Ta6FeAl2 [P-62m, #189] by SOGGA → heat of formation -0.2 eV per atom
YTiZrIr2 [I-4m2, #119] by PET-OMAD-S (machine-learned potential) → heat of formation -0.7 eV per atom
RaSb2O6 [P-31m, #162] by GGA-PBEsol → heat of formation -2.0 eV per atom
CoAlF6 [R-3, #148] by r²SCAN → heat of formation -3.0 eV per atom
BaAl2SnO6 [P4/mmm, #123], at 4 GPa by r²SCAN → volume change -2.038 %
BaSnZrTiO6 [P4mm, #99] by r²SCAN → volume 14 Å^3/atom
Ga4B3Sb7 [R3, #146] by HSE → calculated direct gap Eg,dir 1.611 eV
MgGeO3 [P21/m, #11] by SCAN+rVV10 (remark: doubtful: it includes the strain energy of another functional's geometry) → heat of formation -2.4 eV per atom [experimental value: MgGeO3 (phase not stated): formation enthalpy -1208.3 kJ/mol (298 K)]
ZnS [P63mc, #186], at 5 GPa by GGA-PBEsol → volume 18 Å^3/atom [experimental value: ZnS (16-layer polytype, P63mc) at ambient pressure: volume 19.78 Å³/atom (diffraction)]
AgGaSe2O8 [C2/m, #12], +3.6% uniaxial strain along [001] by HLE17 → calculated direct gap Eg,dir 2.634 eV
C18H10Cl2 [P-1] by r2SCAN+rVV10 (remark: doubtful) → electron effective mass 4.35 m_e
Y2CoGa8 [P4/mmm, #123] by GGA-PBEsol → volume 17 Å^3/atom
InGaAl3Sb5 [R3m, #160], -3% biaxial strain in the (0001) plane by PET-OMat-S (machine-learned potential) → volume 30 Å^3/atom
C5H4F2OS2 [C2/c, #15], +1% biaxial strain in the (100) plane by DFT-LDA → calculated band-gap energy 3.3 eV
C8H22N2O20 [P-1, #2], at 1.5 GPa by rev-vdW-DF2 (remark: doubtful: the cell's symmetry or starting geometry may have kept it from a lower structure) → electron effective mass 8.19 m_e
CoRu2Cu [P4/mmm] by PBEsol+DMFT → maximum dynamically screened moment of a d shell in the paramagnetic state 0.461 Bohr magnetons, largest instantaneous d-shell magnetic moment 1.585 Bohr magnetons, mass enhancement factor 1.500
C8H18N2O4 [C2/m, #12] by HSE12 → calculated band-gap energy 7.3 eV
HgSb2SeSCl2 [Cm, #8] by GGA-PBEsol → a-axis length 13.99 angstrom, lattice parameter b 3.880 angstrom, c 7.302 angstrom, ρ_calc 5.531 g/cm3, avg. NN distance rNN 2.740 angstrom, β (conventional cell) 108.5 degrees
Mg2ZnBN3 [P63/mmc, #194], -1.5% biaxial strain in the (0001) plane by GLLB-SC → harmonic mean of the directional hole effective masses 0.491 m_e
InTe2 [P-3m1, #164], -0.5% biaxial strain in the (10-10) plane by HSEsol → density of states within about 0.2 eV of the Fermi energy 0.490 states/eV per atom, mean carrier speed at the Fermi energy 8.445 10⁵ m/s
C14 Laves phase TiCr2 by r2SCAN+rVV10 → volume 13 Å^3/atom [experimental value: volume 14.05 Å³/atom (diffraction)]
Mg2HfZrRh2Ga2 [P-4m2], P-4m2 order with 33% unlike pairs by HSE → calculated band-gap energy 0.0 eV
HfPt7 [I4/mmm, #139] by MACE-MPA-0 (machine-learned potential) → lowest optical-branch frequency at the BZ center (negative for an imaginary mode) 72.95 1/cm
NaCdI3 [R-3, #148], +2% biaxial strain in the (0001) plane by r²SCAN → electron effective mass 0.32 m_e